C2H10K4N2OPbSe4 (P-1): calculated and measured properties

Volume
- calculated, r2SCAN+rVV10: 16.72 Å³/atom
- experiment: 16.93 Å³/atom (100 K, diffraction)